Calculated properties

| Formula | Space group | System | Method | Remark | Result | experiment |
|---|---|---|---|---|---|---|
| ordered Hf0.5Zr0.5O2 | P-4m2, tetragonal | - | r2SCAN+D3(BJ)+SOC | - | V/N 11.1 Å3/atom | - |
| chromium niobate | I-4m2, tetragonal | - | vdW-DF-C09 | - | magnetic moment per atom 0.49 μB per atom | - |
| ordered Sn0.25Si0.75 | P3m1, trigonal | - | WC | - | enthalpy of formation 0.14 eV atom⁻¹ | - |
| Ga4Te2SeS | - | sheet | DFT-HSE06 | doubtful: differences from other cells or methods may come from unequal k-meshes, smearings or other settings | theoretical band gap E_g 2.40 eV | - |
| In2GaP3 | Imm2 | -0.8% uniaxial strain along [010] | DFT-PBEsol | without LO-TO splitting | top zone-centre optical mode 363 cm-1 | - |
| Cd7SeSTe5 | Cm | on the lattice of Hg7SeSTe5 | WC | - | theoretical band gap E_g 0.52 eV | - |
| MoPt2-type VNi2 | - | - | DFT-PBEsol | - | V/N 11.0 Å3/atom | volume = 11.57 Å³/atom (diffraction) |
| Cu1 F6 K2 Mn1 | Fm-3m, cubic | - | DFT-PBEsol | - | magnetic moment per atom 0.40 μB per atom | - |
| N5 Nb4 V1 | I4/mmm, tetragonal | +2% (100) biaxial strain | DFT-PBEsol | - | unit-cell parameter c 22.22 Å; ρ_calc 7.872 g cm⁻³; average nearest-neighbor distance 2.139 Å; minimum distance from Nb to its nearest neighbors 2.170 Å; distance from niobium to the furthest atom in its first coordination sphere 2.330 Å; out-of-plane strain ε_⊥ for the (100) orientation -1.806 % | - |
| Ba1 O6 Pb1 Ti2 | P4/mmm, tetragonal | - | DFT (LDA) | - | theoretical band gap E_g 1.84 eV | - |
| CuGaCr4S8 | F-43m | - | DFT-PBEsol | doubtful | near-Fermi-level density of states (DOS, window half-width ≈ 0.4 eV) 0.133 states/eV per atom; spin polarization near the Fermi level 39.67 % | - |
| Cd3ZnO4 | Pm-3m | - | SevenNet-l3i5 (machine-learned potential) | - | enthalpy of formation -1.02 eV atom⁻¹ | - |
| Al2 Ga1 In1 S6 | R3, rhombohedral | biaxially strained by +3.6% in the (11-20) plane, cell otherwise fixed | PET-MAD-S 1.6+D3(BJ) (machine-learned potential) | - | total energy per atom referenced to zero strain 30.29 meV/atom; mean biaxial stress (tension positive) 6.706 GPa | - |
| orthorhombic tungsten phosphide | - | - | DFT-PBEsol | - | near-Fermi-level density of states (DOS, window half-width ≈ 0.2 eV) 0.418 states/eV per atom | - |
| bismuth antimonide | Fm-3m, cubic | - | PBE+D3(BJ) | - | V/N 31.2 Å3/atom | - |
| Fe1 Ge3 Tb2 | Pnma, orthorhombic | - | DFT-PBE | - | lattice parameter a 6.215 Å; cell length b 4.372 Å; unit-cell parameter c 17.31 Å | - |